Computed values

compound	space group	case	method	remark	result	experiment
trigonal PdS2	P-3m1, trigonal	-	PBE+D3(BJ)	-	DOS within ~0.2 eV of E_F 0.328 states/eV per atom; total-energy difference E − E_Pbca 57.24 meV per atom	-
MoReS2Te2	P-6m2	-	PBE+D3(BJ)	-	DOS within ~0.2 eV of E_F 0.349 states/eV per atom	-
δ′-Ti2N	I41/amd	-1.5% biaxial strain in the (001) plane	PBE	-	DOS within ~0.2 eV of E_F 0.415 states/eV per atom; strain energy per atom 8.549 meV per atom; average of the two in-plane principal stresses (tension taken as positive) -7.322 GPa	-
tetragonal Nb3Ti2N5	I4/mmm, tetragonal	-	PW91	-	DOS within ~0.2 eV of E_F 0.458 states/eV per atom	-
trigonal TiMoCN	P3m1, trigonal	ε_[1-100] = -1%, uniaxial	AM05	-	DOS within ~0.2 eV of E_F 0.360 states/eV per atom; strain energy per atom 1.544 meV per atom; axial stress under uniaxial loading (tensile positive) -4.980 GPa	-
tetragonal LaYP2	P4/mmm, tetragonal	-	r2SCAN	-	DOS within ~0.2 eV of E_F 0.052 states/eV per atom	-
CaCu5-type LaCo5	P6/mmm	+1% biaxial strain in the (0001) plane	vdW-DF2	-	DOS within ~0.2 eV of E_F 1.668 states/eV per atom; spin polarisation near the Fermi level -81.59 %; highest spin moment of any atom 1.461 μ_B	unstrained LaCo5 (P6/mmm): ordered moment = 1.76 μB (for Co, 293 K, time-of-flight neutron powder diffraction)
hexagonal CoS	P63/mmc, hexagonal	at p = 2 GPa	PBE	-	DOS within ~0.2 eV of E_F 0.840 states/eV per atom; average Fermi velocity 2.865 10⁵ m/s	-
cubic Mn3Ga	Pm-3n, cubic	ε_[111] = -0.5%, uniaxial	r2SCAN	-	DOS within ~0.2 eV of E_F 0.430 states/eV per atom; spin polarisation near the Fermi level -12.39 %; highest spin moment of any atom 3.761 μ_B	unstrained Mn3Ga (D0_22, I4/mmm): ordered moment = 3.29 μB (for Mn, 2b site, total magnitude, tilted 21 deg from c-axis, neutron diffraction)
tetragonal Pb2ZrNbO6	P4/mmm, tetragonal	+2.4% shear deformation between [110] and [001]	PBE	doubtful: the cells may differ in a second way, such as a distortion that only some of them made, so their differences needn't come from the stated change	DOS within ~0.2 eV of E_F 0.319 states/eV per atom	-
CdAl	R-3m	-	r2SCAN	-	DOS within ~0.2 eV of E_F 0.304 states/eV per atom	-
monoclinic WPtS4	P2/m, monoclinic	-	rVV10	-	DOS within ~0.2 eV of E_F 0.489 states/eV per atom	-
fluorite-type NiSi2	-	uniaxially strained by -4.5% along [001], zero transverse strain	RPBE	-	DOS within ~0.2 eV of E_F 0.292 states/eV per atom; average Fermi velocity 6.507 10⁵ m/s; strain energy per atom 15.04 meV per atom; axial stress under uniaxial loading (tensile positive) -8.350 GPa	-
NaGaSSe	-	sheet	PBEsol+D3(BJ)	-	DOS within ~0.2 eV of E_F 1.150 states/eV per atom	-
orthorhombic Hf3VCN3	Amm2, orthorhombic	-	PBE	-	DOS within ~0.2 eV of E_F 0.364 states/eV per atom; spin polarisation near the Fermi level 11.39 %; highest spin moment of any atom 0.941 μ_B	-
TiWO4	I-4m2	on the lattice of NbWO4	LDA	-	DOS within ~0.2 eV of E_F 0.391 states/eV per atom	-
rock-salt AgF	-	under biaxial strain of +0.5% in the (110) plane	r2SCAN	doubtful	DOS within ~0.2 eV of E_F 0.094 states/eV per atom	-
trigonal TaSiGe2	P3m1, trigonal	-	PBE	-	DOS within ~0.2 eV of E_F 0.704 states/eV per atom; average Fermi velocity 2.529 10⁵ m/s	-
tetragonal AuCu2	I4/mmm, tetragonal	-	r2SCAN	-	DOS within ~0.2 eV of E_F 0.284 states/eV per atom; average Fermi velocity 10.86 10⁵ m/s	-
Fe5Ni	R-3m	-	PBE	-	DOS within ~0.2 eV of E_F 0.944 states/eV per atom; spin polarisation near the Fermi level -52.76 %; highest spin moment of any atom 2.813 μ_B	-
AlB2-type YB2	P6/mmm	-	PBEsol	-	DOS within ~0.2 eV of E_F 0.330 states/eV per atom; average Fermi velocity 6.015 10⁵ m/s	-
orthorhombic ZrVTa2Si2	Amm2, orthorhombic	at p = 6 GPa	r2SCAN	-	DOS within ~0.2 eV of E_F 0.634 states/eV per atom	-
SnMoSe4	P2/m	on the lattice of SnMoS4	r2SCAN+rVV10	-	DOS within ~0.2 eV of E_F 0.516 states/eV per atom	-
rutile VO2	P42/mnm	-3.6% uniaxial strain along [001], other dimensions held	LDA	-	DOS within ~0.2 eV of E_F 0.797 states/eV per atom; highest spin moment of any atom 0.001 μ_B	-
orthorhombic Ta3V2N5	Amm2, orthorhombic	-	LDA	-	DOS within ~0.2 eV of E_F 0.116 states/eV per atom	-
cubic IrFeCoSi	F-43m, cubic	-	LDA	-	DOS within ~0.2 eV of E_F 1.333 states/eV per atom; average Fermi velocity 1.944 10⁵ m/s; spin polarisation near the Fermi level -65.61 %; highest spin moment of any atom 2.493 μ_B	-
hexagonal BaPtSn	P-6m2, hexagonal	-	PBE	-	DOS within ~0.2 eV of E_F 0.830 states/eV per atom; average Fermi velocity 4.146 10⁵ m/s	-
hexagonal ZrMoS4	P-6m2, hexagonal	-	r2SCAN	doubtful	DOS within ~0.2 eV of E_F 0.139 states/eV per atom	-
rhombohedral Li2Sn2C3	R3m, rhombohedral	under biaxial strain of -0.8% in the (0001) plane	PBE	-	DOS within ~0.2 eV of E_F 0.332 states/eV per atom; strain energy per atom 0.982 meV per atom; average of the two in-plane principal stresses (tension taken as positive) -1.580 GPa	-
orthorhombic Ag5NiSn2	Pmm2, orthorhombic	at p = 3 GPa	LDA	-	DOS within ~0.2 eV of E_F 0.327 states/eV per atom	-
Mn2NiZn	P4/mmm	-	PBE	-	DOS within ~0.2 eV of E_F 0.676 states/eV per atom; average Fermi velocity 3.191 10⁵ m/s; spin polarisation near the Fermi level -46.02 %; highest spin moment of any atom 3.141 μ_B	-
monoclinic VPd3Ni2SiGe2	Pm, monoclinic	-	PBEsol	-	DOS within ~0.2 eV of E_F 0.666 states/eV per atom; spin polarisation near the Fermi level -17.91 %; highest spin moment of any atom 1.000 μ_B	-